Computed values

We ran AK13 on Bi₂Ba₅OTe (space group P4/mmm, #123) and found that its orientationally averaged effective hole mass (harmonic average) is 0.376 m_0.
When TiCa₆S₈ (space group Fm-3m, #225) is calculated with PBEsol, the orientationally averaged effective hole mass (harmonic average) is 0.603 m_0, the G_VRH is 36.47 GPa, the Hill Young's modulus EH is 89.96 GPa, the elastic tensor component C11 is 122.6 GPa and the elastic tensor component C12 is 22.96 GPa.
We ran SOGGA11 on Sr4CaS5 (space group I4/mmm) and found that its orientationally averaged effective hole mass (harmonic average) is 0.559 m_0.
When GaCdInF₆ (space group P312, #149) is calculated with LDA, the orientationally averaged effective hole mass (harmonic average) is 1.275 m_0.
We ran LDA on W₂BaSe₆ (space group C2/m, #12) (remark: doubtful) and found that its orientationally averaged effective hole mass (harmonic average) is 0.618 m_0.
We ran SCAN on 2H-AlCuO₂ (space group P6₃/mmc, #194) (remark: doubtful) and found that its orientationally averaged effective hole mass (harmonic average) is 4.959 m_0. In the lab, AlCuO2 (delafossite 3R, R-3m) shows a hole mass of 0.9 m_e (single crystal, in the basal plane, 300 K, ARPES).
We ran WC on BiNaSeTe (space group R3m, #160) (remark: doubtful) and found that its orientationally averaged effective hole mass (harmonic average) is 0.549 m_0.
When ordered CdS₀.₈Se₀.₂ (space group I-4, #82) is calculated with mBJ, the orientationally averaged effective hole mass (harmonic average) is 0.512 m_0.
We ran HSE06 on SrBa₃Si₂S₈ (space group C2, #5) (remark: doubtful) and found that its orientationally averaged effective hole mass (harmonic average) is 1.412 m_0.
When Hg2AlGa3Se4 (space group Cm) is calculated with mTASK, the orientationally averaged effective hole mass (harmonic average) is 0.531 m_0.
When CsRbSe (space group P42/mmc) is calculated with r2SCAN, the orientationally averaged effective hole mass (harmonic average) is 2.090 m_0, the G_VRH is 5.32 GPa, the Hill Young's modulus EH is 14.17 GPa, the elastic tensor component C11 is 21.28 GPa and the elastic tensor component C12 is 11.61 GPa.
When GaScTe₃ (space group Cmc2₁, #36) is calculated with SOGGA11, the orientationally averaged effective hole mass (harmonic average) is 0.306 m_0.